crystal & space group & functional & cell volume per atom [Å³ per atom] & lab value \\
\hline
Ni$_{2}$P$_{31}$Si$_{17}$Zn$_{14}$ & P2 & r2SCANh & 18.7 & - \\
C$_{2}$CaMgO$_{6}$ & Pnnm & r²SCAN & 11.2 & C2CaMgO6 (R-3): volume 10.65 Å³/atom (diffraction) \\